DFT results

According to r2SCAN meta-GGA, CaNi3 in R-3m, #166 has an a-axis lattice constant of 4.950 angstrom, a c of 24.08 angstrom, a crystal density of 6.322 g/cm³, a nearest-neighbor distance averaged over all atoms of 2.519 angstrom and an average distance from Ca to its 16 nearest neighbors of 3.010 angstrom. Experimentally, it has a = 5.052, c = 24.45 Å (trigonal, hexagonal setting, powder, X-ray diffraction).
According to r2SCAN meta-GGA, the IrCo4 (101) surface in I4/m, #87 (film 8.9 angstroms in thickness) has a surface energy of 2.43 J/m².